MACE-MPA-0 (machine-learned potential) gives an antimony-on-tellurium substitution in a sheet of MoTe2 (molybdenum(IV) telluride) (1 of 24 replaced) a substitution energy of 0.91 eV. PBEsol predicts that Pb2O3 (Cmcm) has a lattice constant a of 3.342 Å, a lattice constant b of 11.07 Å, a lattice constant c of 8.157 Å, a density of 10.17 g/cm³, a mean distance to the nearest neighbour of 2.238 Å and a shortest distance between two atoms of 2.204 Å. Experiment gives Pb2O3 (monoclinic, P21/c) a density of 9.95 g/cm³. PBEsol gives Al2GaN3 (Cmc21, No. 36) a bulk modulus of 197 GPa. PBEsol gives Li4SeSO8 (P-1) a formation energy of -1.74 eV/atom. PBEsol gives the Al2NP(11-20) surface (P3m1, No. 156) (5.2-Å-thick slab) an ionization potential of 5.39 eV. r2SCAN+rVV10 predicts that the Mg2BeCd2Te5(11-20) surface (R3m, No. 160) (4.5-Å-thick slab) has a calculated band gap of 2.88 eV. revPBE gives the InBPAs(11-20) surface (P3m1, No. 156) (7.4-Å-thick slab) a calculated band gap of 0.82 eV. rev-vdW-DF2 predicts that Li2AgCd (F-43m, No. 216) (remark: doubtful: it includes the strain energy of another functional's geometry) has a formation energy of -0.21 eV/atom. BLYP predicts that Ni2SeS (P-6m2) (remark: doubtful: it includes the strain energy of another functional's geometry) has a formation energy of -0.14 eV/atom. r2SCAN gives a (110)-oriented surface of Mo (molybdenum) (15.6-Å-thick slab) a work function of 4.57 eV. In the lab, it shows a work function of 4.95 eV ((110) face). vdW-DF2 gives In substituting for Sn in SrLiSn (P63/mmc) (25% In) a density of states within about 0.4 eV of the Fermi level of 0.391 states/eV per atom. r2SCAN+D3(BJ)-ATM gives a neutral vacancy on the selenium sublattice (site 2 of 4) in WSSe (Pm, No. 6) (24-site supercell, all Δμ = 0 relative to the elemental phases) (remark: doubtful: it includes the strain energy of another functional's geometry) a formation energy of 3.20 eV.